DFT results

| Compound | Symmetry | Functional | Remark | Result | expt. |
|---|---|---|---|---|---|
| indium(III) bromide | Fddd, #70 | HSE | - | computed smallest valence-to-conduction band separation at the same k-point 3.72 eV | - |
| (211)-oriented CoNb2B2 surface | P4/mbm, #127 | r²SCAN | - | surface energy per unit area 3.15 J m-2 | - |
| FeCa3Sb | Pm-3m, #221 | r²SCAN | - | total magnetic moment per atom 0.00 Bohr magnetons per atom | - |
| FeTl3S4 | C2, #5 | r²SCAN | - | atomic volume 25.4 Å³/atom | - |
| (11-21)-oriented Hg5Ba surface | P6/mmm, #191 | r²SCAN | perhaps lowered by a distortion | surface energy per unit area 0.30 J m-2 | - |
| ZrTiO4 | Pca21 | HSE | - | computed energy gap 4.77 eV | ZrTiO4 (alloy, Pbcn): band gap 3.65 eV (diffuse reflectance at room temperature) |
| (0001)-oriented CoTlTe2 surface | P-3m1, #164 | r²SCAN | - | surface energy per unit area 0.21 J m-2 | - |
| K14Cu12O13 | Pm-3m | r²SCAN+U | - | ρ_calc 3.01 g cm⁻³; ΔE vs. competing phases 40 meV per atom | - |
| TiSiAs | P4/nmm, #129 | r²SCAN | - | total magnetic moment per atom 0.00 Bohr magnetons per atom | - |
| Hf5S8 | R-3m, #166 | r²SCAN | - | formation energy per atom -1.80 eV atom⁻¹ | - |
| sodium magnesium hydride | Pnma, #62 | DD-RSH-CAM | - | computed DD-RSH-CAM direct–fundamental gap difference E_g,dir − E_g 0.00 eV | - |
| LaCaO2 | I41/amd, #141 | r²SCAN | - | width of the transparency window above the lowest plasmon 0.20 eV; width of the photon-energy range with indefinite permittivity 0.00 eV; chroma in the L*a*b* color space 72; L* colour parameter 73; red–green coordinate a* 26; b* component in CIE L*a*b* color space 67 | - |
| antiperovskite Ni3MgC | - | r²SCAN | the magnetic order is undecided | largest atomic magnetic moment 0.17 μ_B; saturation magnetic polarisation J_s 0.12 T; abs(P(E_F)) 66 %; E(lowest non-FM order) − E(FM) 2 meV per magnetic atom | - |
| Co2H | P-3m1, #164 | r²SCAN | - | atomic volume 7.7 Å³/atom | - |
| Bi2SiTe4 | R-3m, #166 | r²SCAN, of the electrons alone, at long wavelengths | - | optical anisotropy Δn 1.207; real part of the refractive index 5.782 | - |
| Al2IrRu2CoTi2 | R3m, #160 | r²SCAN | - | atomic volume 13.4 Å³/atom | - |